{"compound": "Sn2SbBr", "space_group": "P-6m2", "system": "on the lattice of Sn2SbCl", "method": "DFT-r2SCAN", "remark": "doubtful: differences from other cells or methods may come from unequal k-meshes, smearings or other settings", "bulk modulus B0 [GPa]": 46}
{"compound": "Nb2Mo2S5Se3", "space_group": "P3m1", "method": "PBE+D3(BJ)", "remark": "doubtful", "electronic density of states near the Fermi level (within about 0.4 eV) [states/eV per atom]": 0.384}
{"compound": "Ge2ZrTiO8", "space_group": "P2", "method": "MACE-MPA-0+D3(BJ) (machine-learned potential)", "cell volume per atom [Å³ per atom]": 11.8}
{"compound": "wurtzite AlN", "system": "uniaxial strain ∥ [0001]: +2%", "method": "MEAM (force field)", "cell volume per atom [Å³ per atom]": 10.5, "measured": "unstrained AlN (P63mc): volume = 10.43 Å³/atom (diffraction)"}
{"compound": "In2GaAlSb4", "space_group": "R3m", "method": "PET-OMat-S (machine-learned potential)", "cell volume per atom [Å³ per atom]": 33.3}
{"compound": "Ga3P2Sb", "space_group": "Imm2", "method": "DFT-PBEsol", "remark": "doubtful: it includes the strain energy of another functional's geometry", "ΔEf [eV per atom]": -0.26}
{"compound": "Er2Ta3Mn2Co12", "space_group": "R-3m", "method": "DFT-PBE", "remark": "4f levels left out", "calculated gap between occupied and unoccupied bands at the sampled k-points (may overestimate the band gap, reported as 0 below 0.1 eV) [eV]": 0.00}
{"compound": "CuSbS2", "space_group": "C2/c", "method": "PET-OMAD-S (machine-learned potential)", "bulk modulus B0 [GPa]": 42, "measured": "CuSbS2 (Pnma): bulk modulus = 49 GPa (single crystal, synchrotron single-crystal XRD in neon)"}
{"compound": "ordered Mg0.2Zn0.8S", "space_group": "R3m", "method": "PET-OMat-S (machine-learned potential)", "remark": "without LO-TO splitting", "highest-frequency Γ mode without LO–TO splitting [cm^-1]": 383}
{"compound": "Nb3W2Si3", "space_group": "P63/mcm", "system": "on the lattice of Zr3W2Si3", "method": "optB88-vdW", "electronic density of states near the Fermi level (within about 0.4 eV) [states/eV per atom]": 0.774}
{"compound": "LaZrNO2", "space_group": "Pmma", "system": "P = 10 GPa", "method": "DFT-r2SCAN", "longest La bond length in the first coordination shell [Å]": 2.407, "ΔV/V [%]": -5.189}
{"compound": "tetragonal rutile VO2", "system": "(100)-plane biaxial strain: -1.6%", "method": "DFT-r2SCAN", "electronic density of states near the Fermi level (within about 0.2 eV) [states/eV per atom]": 0.418, "spin polarization ratio near the Fermi energy [%]": 99.99, "largest atomic spin magnetic moment [Bohr magnetons]": 1.098}